Calculated properties

crystal; symmetry; case; lab value; functional; calculated electronic band gap [eV]
ordered K0.5Rb0.5AlSe2; Pm; -; -; GW (G0W0@HSE06); 4.53
ordered Cd0.25Zn0.75Se; P3m1; on the lattice of CdZn3S4; Cd0.25Zn0.75Se (alloy, F-43m): band gap = 2.46 eV (film, 15 K, photoluminescence); HISS+SOC; 2.65